First-principles data

Hf3TiNb2N6 (No. 164) | r²SCAN | average volume per atom 11.0 Å3/atom
W2TiGeSi5 (No. 107) | GGA-PBE | average volume per atom 14.2 Å3/atom
periclase (magnesium monoxide) | r2SCAN+D3(BJ) | average volume per atom 9.2 Å3/atom [experiment: volume 9.35 Å³/atom (300 K, diffraction)]
chalcopyrite MgSiP2 (I-42d) | MACE-MPA-0 (machine-learned potential) | average volume per atom 21.2 Å3/atom [experiment: volume 20.65 Å³/atom (diffraction)]
ordered Si0.5Ge0.5 (No. 225) | GGA-PBE | average volume per atom 18.0 Å3/atom
Mg2Cu3O5 (No. 44) | MACE-MPA-0 (machine-learned potential) | average volume per atom 12.0 Å3/atom
ordered Mg0.25Zn0.75O (No. 115), ε_[110] = +3%, uniaxial | MACE-MPA-0 (machine-learned potential) | average volume per atom 12.4 Å3/atom
fluorite-type nickel disilicide, (001)-plane biaxial strain: +1.2% | GGA-PBE | average volume per atom 13.6 Å3/atom [experiment: unstrained NiSi2 (Fm-3m): volume 13.17 Å³/atom (diffraction)]
Pt8Ge3Si5 (Pm), -1% uniaxial strain along [100] | GGA-PBE | average volume per atom 15.9 Å3/atom
YCd4PO4 (No. 123), (001)-plane biaxial strain: +0.8% | r²SCAN | average volume per atom 16.6 Å3/atom
KCO2 (Pbam) | GGA-PBE | average volume per atom 15.0 Å3/atom [experiment: volume 14.35 Å³/atom (diffraction)]
CdZn5S4Se2 (No. 156), ε_[1-100] = -0.8%, uniaxial | GGA-PBE | average volume per atom 22.2 Å3/atom
Zn6Se5Te (No. 146) | Stillinger-Weber (force field) | average volume per atom 23.8 Å3/atom
Cu3Au-type TiZn3 | DFT-LDA | average volume per atom 13.9 Å3/atom [experiment: volume 15.20 Å³/atom (diffraction)]
ordered HfS1.2Se0.8 (No. 164), ordered, space group P-3m1, 40% unlike pairs | PBE+D3(BJ) | average volume per atom 22.6 Å3/atom
BaH2 (Pnma) | optB88-vdW | average volume per atom 18.5 Å3/atom [experiment: volume 18.54 Å³/atom (diffraction)]